First-principles data

With DFT-PBEsol, we obtain for a (10-10) film of aluminium arsenide (thickness of about 14 Å, with substitution of the outermost As by P) an average distance from each atom to its closest neighbor of 2.396 angstrom, a vertical distance between the top and bottom atoms of 11.71 angstrom and a minimum distance d_min from a substitution site to any atom in the rest of the slab of 2.262 angstrom. Calculations on a sheet of gallium monosulfide in R-3m, rhombohedral (1-layer slab) with HSE06@PBE yield a theoretical smallest direct gap of 3.538 eV. In experiments on GaS (3-layer polytype, R-3m), the band gap is 2.55 eV (film, room-temperature photoluminescence).